r2SCAN and r2SCAN+rVV10 predicts that tungsten(IV) selenide (P6₃mc, hexagonal) has a high-frequency dielectric constant of 11.6, a vibrational part of the static dielectric constant of 0.12, a n of 3.41, an optical anisotropy Δn of 1.322, a below-gap reflectance of 0.298 and an α_el of 11.6 Å³ per formula unit. Experiment gives WSe2 (P63/mmc) a refractive index of 4.5 (at 589 nm, only one index listed). Experiment gives WSe2 (layered, uniaxial, P63/mmc) a size of the birefringence of 1.34 (at 1550 nm, optically negative, spectroscopic ellipsometry). HSE06 gives rocksalt-derived Mg₂NbN₃ (C2/m, monoclinic) a high-frequency dielectric constant of 7.68, a n of 2.77, an optical anisotropy Δn of 0.406, a below-gap reflectance of 0.221 and an α_el of 10.3 Å³ per formula unit. r2SCAN and r2SCAN+rVV10 predicts that Al₃AsTe₃ (Cm, monoclinic) has a high-frequency dielectric constant of 7.77, a vibrational part of the static dielectric constant of 2.25, a n of 2.79, an optical anisotropy Δn of 0.053, a below-gap reflectance of 0.223 and an α_el of 33.2 Å³ per formula unit. r2SCAN+U and HSE06 gives AgMoF₆ (P1̄, triclinic) a high-frequency dielectric constant of 2.54, a vibrational part of the static dielectric constant of 3.87, a n of 1.59, an optical anisotropy Δn of 0.054, a below-gap reflectance of 0.053 and an α_el of 10.1 Å³ per formula unit. r²SCAN gives NaTbS₂ (R3̄m, rhombohedral) a high-frequency dielectric constant of 4.83, a vibrational part of the static dielectric constant of 8.12, a n of 2.20, an optical anisotropy Δn of 0.274, a below-gap reflectance of 0.140 and an α_el of 12.2 Å³ per formula unit. HSE06 predicts that CaHf₂TeO₈ (Cmmm, orthorhombic) has a high-frequency dielectric constant of 3.76, a n of 1.94, an optical anisotropy Δn of 0.108, a below-gap reflectance of 0.102 and an α_el of 17.3 Å³ per formula unit. r²SCAN predicts that SrMo₂O₄(AsO₄)₂ (P2₁/c, monoclinic) has a high-frequency dielectric constant of 3.54, a vibrational part of the static dielectric constant of 9.00, a n of 1.88, an optical anisotropy Δn of 0.194, a below-gap reflectance of 0.094 and an α_el of 26.1 Å³ per formula unit. HSE06 gives Cu₂PO₄ (P1̄, triclinic) a high-frequency dielectric constant of 3.73, a n of 1.93, an optical anisotropy Δn of 0.211, a below-gap reflectance of 0.101 and an α_el of 9.27 Å³ per formula unit. HSE06 predicts that AgAlSeS (Cc, monoclinic) has a high-frequency dielectric constant of 5.42, a n of 2.33, an optical anisotropy Δn of 0.073, a below-gap reflectance of 0.159 and an α_el of 13.0 Å³ per formula unit. HSE06 predicts that Sr₅(BO₃)₃Cl (C222₁, orthorhombic) has a high-frequency dielectric constant of 2.85, a n of 1.69, an optical anisotropy Δn of 0.023, a below-gap reflectance of 0.065 and an α_el of 24.0 Å³ per formula unit. r2SCAN and PBEsol+U predicts that Y₄MnOSe₆ (P6₃mc, hexagonal) has a high-frequency dielectric constant of 9.14, a vibrational part of the static dielectric constant of 14.9, a n of 3.02, an optical anisotropy Δn of 0.038, a below-gap reflectance of 0.253 and an α_el of 45.7 Å³ per formula unit. r²SCAN predicts that Ca₂YSbO₆ (R3̄, rhombohedral) has a high-frequency dielectric constant of 3.65, a vibrational part of the static dielectric constant of 13.7, a n of 1.91, an optical anisotropy Δn of 0.031, a below-gap reflectance of 0.098 and an α_el of 15.0 Å³ per formula unit. HSE06 predicts that Mo₂OF₈ (C2/m, monoclinic) has a high-frequency dielectric constant of 3.54, a n of 1.88, an optical anisotropy Δn of 0.907, a below-gap reflectance of 0.094 and an α_el of 17.9 Å³ per formula unit. r2SCAN and r2SCAN+rVV10 predicts that Cd₂TeSe (P4̄m2, tetragonal) has a high-frequency dielectric constant of 7.11, a vibrational part of the static dielectric constant of 3.25, a n of 2.67, an optical anisotropy Δn of 0.003, a below-gap reflectance of 0.207 and an α_el of 20.1 Å³ per formula unit. r²SCAN predicts that ilmenite NaSbO3 (R-3) has a high-frequency dielectric constant of 3.10, a vibrational part of the static dielectric constant of 4.27, a n of 1.76, an optical anisotropy Δn of 0.205, a below-gap reflectance of 0.076 and an α_el of 6.37 Å³ per formula unit. In the lab, it shows a refractive index of 1.75 (powder, commercial grade, about 95% pure) and a size of the birefringence of 0.21 (at 589 nm, optically negative, rotary compensator). r2SCAN and r2SCAN+rVV10 predicts that K₂TiS₃ (C2/c, monoclinic) has a high-frequency dielectric constant of 4.83, a vibrational part of the static dielectric constant of 6.68, a n of 2.20, an optical anisotropy Δn of 0.661, a below-gap reflectance of 0.140 and an α_el of 20.8 Å³ per formula unit. HSE06 gives beta-zinc(II) oxalate a high-frequency dielectric constant of 2.86, a n of 1.69, an optical anisotropy Δn of 0.233, a below-gap reflectance of 0.066 and an α_el of 6.64 Å³ per formula unit. r2SCAN+U and HSE06 gives YMnF₅ (C2/c, monoclinic) a high-frequency dielectric constant of 2.10, a vibrational part of the static dielectric constant of 6.35, a n of 1.45, an optical anisotropy Δn of 0.017, a below-gap reflectance of 0.034 and an α_el of 6.96 Å³ per formula unit. HSE06 predicts that caesium tetrafluoroaluminate (P6̄2m, hexagonal) has a high-frequency dielectric constant of 2.05, a n of 1.43, an optical anisotropy Δn of 0.023, a below-gap reflectance of 0.032 and an α_el of 5.95 Å³ per formula unit. r2SCAN+U+rVV10 and HSE06 predicts that manganese(IV) fluoride (P2₁/c, monoclinic) has a high-frequency dielectric constant of 2.71, a vibrational part of the static dielectric constant of 2.06, a n of 1.65, an optical anisotropy Δn of 0.111, a below-gap reflectance of 0.060 and an α_el of 5.07 Å³ per formula unit. HSE06 predicts that olivine-type Ca₂GeS₄ has a high-frequency dielectric constant of 4.17, a n of 2.04, an optical anisotropy Δn of 0.095, a below-gap reflectance of 0.117 and an α_el of 21.5 Å³ per formula unit. HSE06 predicts that Ti3O3N2 (Cmcm) has a high-frequency dielectric constant of 6.79, a n of 2.61, an optical anisotropy Δn of 0.369, a below-gap reflectance of 0.198 and an α_el of 14.4 Å³ per formula unit. HSE06 predicts that MgCoMnO4 (P2/m) has a high-frequency dielectric constant of 4.46, a n of 2.11, an optical anisotropy Δn of 0.551, a below-gap reflectance of 0.128 and an α_el of 9.37 Å³ per formula unit. r²SCAN gives calcium aluminum silicon nitride (P2₁, monoclinic) a high-frequency dielectric constant of 4.40, a vibrational part of the static dielectric constant of 6.24, a n of 2.10, an optical anisotropy Δn of 0.045, a below-gap reflectance of 0.125 and an α_el of 8.89 Å³ per formula unit. HSE06 predicts that orthorhombic Dy₂TiO₅ has a high-frequency dielectric constant of 3.91, a n of 1.98, an optical anisotropy Δn of 0.022, a below-gap reflectance of 0.108 and an α_el of 12.6 Å³ per formula unit. HSE06 gives Mg₂MoO₄(SeO₃) (P2₁, monoclinic) a high-frequency dielectric constant of 2.97, a n of 1.72, an optical anisotropy Δn of 0.015, a below-gap reflectance of 0.071 and an α_el of 14.4 Å³ per formula unit. HSE06 gives indium monoiodide (Cmcm, orthorhombic) a high-frequency dielectric constant of 8.71, a n of 2.95, an optical anisotropy Δn of 0.245, a below-gap reflectance of 0.244 and an α_el of 12.4 Å³ per formula unit. When InI (Cmcm) is measured, the electronic permittivity is 7.7. r2SCAN+U+rVV10 and HSE06 predicts that iron(II) chloride (C2/m, monoclinic) has a high-frequency dielectric constant of 3.34, a vibrational part of the static dielectric constant of 2.76, a n of 1.83, an optical anisotropy Δn of 0.197, a below-gap reflectance of 0.086 and an α_el of 6.79 Å³ per formula unit. Experimentally, FeCl2 (lawrencite, R-3m) has a refractive index of 1.57 (at 589 nm). HSE06 gives BaPdTe (P6₃/mmc, hexagonal) a high-frequency dielectric constant of 9.29, a n of 3.05, an optical anisotropy Δn of 0.580, a below-gap reflectance of 0.256 and an α_el of 15.2 Å³ per formula unit. HSE06 gives LaB5O9 (P21/c) a high-frequency dielectric constant of 2.89, a n of 1.70, an optical anisotropy Δn of 0.027, a below-gap reflectance of 0.067 and an α_el of 13.8 Å³ per formula unit. r2SCAN and r2SCAN+rVV10 predicts that Cs₂HgPdCl₆ (I4/mmm, tetragonal) has a high-frequency dielectric constant of 4.84, a vibrational part of the static dielectric constant of 3.65, a n of 2.20, an optical anisotropy Δn of 0.275, a below-gap reflectance of 0.141 and an α_el of 38.7 Å³ per formula unit. HSE06 predicts that yttrium oxide nitrate hydroxide (P2₁, monoclinic) has a high-frequency dielectric constant of 2.81, a n of 1.68, an optical anisotropy Δn of 0.054, a below-gap reflectance of 0.064 and an α_el of 24.5 Å³ per formula unit.